| crystal | space group | system | method | result | experiment |
|---|---|---|---|---|---|
| PbI2 | Pnma, no. 62 | - | evGW@r²SCAN | calculated min. direct gap 3.524 eV | PbI2 (P-3m1): band gap 2.32 eV (298 K, direct) |
| chalcopyrite CuGaSe2 | I-42d, no. 122 | (110)-plane biaxial strain: +1.6%, cell clamped out of plane | HSE | calculated min. direct gap 1.301 eV; median photon energy hν for optical transitions 5.714 eV; strain energy Es 5.370 meV atom⁻¹; average of the two in-plane principal stresses (tension taken as positive) 2.392 GPa | unstrained CuGaSe2 (chalcopyrite, I-42d): band gap 1.67 eV (direct) |
| CaIn2SiO6 | Cc, no. 9 | at 8 GPa | HSE12 | calculated min. direct gap 4.486 eV | - |
| Cd4SeTeS2 | Amm2, no. 38 | (100)-plane biaxial strain: -1.6% | HSE06@PBE | calculated min. direct gap 1.215 eV | - |
| C10H16N2Se2 | P-1 | at 1 GPa | HSE06+D3 | calculated min. direct gap 3.537 eV | - |
| VPO5 | P42/mbc, no. 135 | uniaxially strained by +2% along [001], zero transverse strain | GW (G₀W₀@r²SCAN) | calculated min. direct gap 3.828 eV | - |
| CdS | R3m, no. 160 | uniaxial strain ε = +3% along [1-100] | TASK | calculated min. direct gap 2.607 eV | unstrained CdS (greenockite, P63mc): band gap 2.4 eV |
| Ca2LaInS4 | P2/m, no. 10 | (001)-plane biaxial strain: -2.4% | HSE | calculated min. direct gap 1.004 eV | - |
| AsInPbCl6 | P312, no. 149 | cell parameters taken from ScInPbCl6 | GGA-PBEsol | calculated min. direct gap 1.780 eV | - |
| NaAg2AlF6 | Fm-3m | at 6 GPa | r²SCAN | calculated min. direct gap 3.152 eV | - |
| Sn2As2Se5 | P-3m1, no. 164 | - | r²SCAN+rVV10 | calculated min. direct gap 0.388 eV | - |
| CTe2 | Pbcn | - | PBEsol+D3 | calculated min. direct gap 1.193 eV | - |
| Na2HgSiS3Se | Cm, no. 8 | - | HSE | calculated min. direct gap 2.767 eV | - |
| Cd3ZnSe2Te2 | R3m, no. 160 | - | MN12-SX | calculated min. direct gap 1.083 eV | - |
| Y4Hf3Zr3O18 | Cm, no. 8 | - | HSE | calculated min. direct gap 4.518 eV; hole conductivity effective mass (directional harmonic mean) 1.310 m_0 | - |
| CaCdPH | P63mc, no. 186 | - | r²SCAN | calculated min. direct gap 1.945 eV | - |
| Cu2ZnGeS4 | Ama2, no. 40 | - | M06 | calculated min. direct gap 2.291 eV; median photon energy hν for optical transitions 7.150 eV | Cu2ZnGeS4 (Pmn21): smallest direct gap 2.38 eV (300 K, electrolyte electroreflectance) |
| C7H8O2Te | P-1, no. 2 | - | MVS | calculated min. direct gap 2.512 eV | - |
| MgCdZnHgTe4 | Pmm2, no. 25 | uniaxially strained by +2% along [010], zero transverse strain | HSE12s | calculated min. direct gap 1.443 eV | - |
| GeC | P63/mmc, no. 194 | uniaxial strain ε = -2.4% along [0001] | GW (G₀W₀@HSE06) | calculated min. direct gap 0.988 eV | - |
| ZrSn2S4Se2 | Cm, no. 8 | - | HSE06+D3 | calculated min. direct gap 1.919 eV | - |
| AcLaTl2Te3Se | C2/m, no. 12 | (001)-plane biaxial strain: +1%, cell clamped out of plane | HSE | calculated min. direct gap 2.112 eV; hole conductivity effective mass (directional harmonic mean) 0.297 m_0; strain energy Es 1.523 meV atom⁻¹; average of the two in-plane principal stresses (tension taken as positive) 0.627 GPa | - |
| C6Al2Cl10N2S4 | P-1 | at 0.5 GPa | HSE06+D3 | calculated min. direct gap 1.505 eV; hole conductivity effective mass (directional harmonic mean) 3.322 m_0 | - |
| Cd3ZnS2Te2 | R3m | +1% biaxial strain in the (0001) plane | HSE | calculated min. direct gap 0.997 eV; strain energy Es 1.613 meV atom⁻¹; average of the two in-plane principal stresses (tension taken as positive) 0.892 GPa | - |